Task: estimate the PBEsol result for orthorhombic Cs2Ru4AsP3 in Amm2.
Answer: calculated band gap 0.0 eV

Task: estimate the optB88-vdW result for RbCuZnS2 in Cmme.
Answer: calculated band gap 2.2 eV

Task: estimate the HSE06 result for monoclinic Mn6Fe3Co2Ni in Cm.
Answer: calculated band gap 0.0 eV

Task: estimate the r2SCAN result for orthorhombic LaPdGa2Si(010) in Imm2 (12.6 Å film).
Answer: calculated band gap 0.0 eV

Task: estimate the HSE06 result for monoclinic FrAsSe3 in P21.
Answer: calculated band gap 2.2 eV

Task: estimate the HSE06 result for rhombohedral SrCaNCl in R3m.
Answer: calculated band gap 3.2 eV

Q: What does HISS give for an isolated sheet of orthorhombic Hf2SSe3 in Pmn21 (1 layer)?
A: The calculated band gap is 1.7 eV.
Experiment gives bulk Hf2SSe3 (alloy, P-3m1) a band gap of 1.35 eV (300 K, optical absorption edge).

Q: What does PBEsol give for ScNiAl5 in P4/mmm?
A: The calculated band gap is 0.0 eV.

Task: estimate the PBEsol result for the (010) surface of K2TlBr3 in Immm (13.1 Å film).
Answer: calculated band gap 3.7 eV

Task: estimate the r2SCAN result for PdAu2In6 in Immm.
Answer: calculated band gap 0.0 eV

Task: estimate the rev-vdW-DF2 result for W3S4Te2 in Cm.
Answer: calculated band gap 0.8 eV

Q: What does PBEsol give for a slab model of the (110) surface of HfAgCuIn (about 14 Å thick, with Au for the outermost Ag)?
A: The calculated band gap is 0.0 eV.

Task: estimate the r2SCAN result for the (11-20) surface of CoPtNi5 in R3m (5.1 Å film).
Answer: calculated band gap 0.0 eV

Q: What does HISS+SOC give for TiIrZn2 in F-43m?
A: The calculated band gap is 0.0 eV.

Task: estimate the r2SCAN result for trigonal PtNi3Cu2Al4(11-20) in P3m1 (6.0 Å film).
Answer: calculated band gap 0.0 eV

Q: What does HSE06 give for rhombohedral La2RuAlO6(11-20) in R-3 (8.3 Å film)?
A: The calculated band gap is 1.9 eV.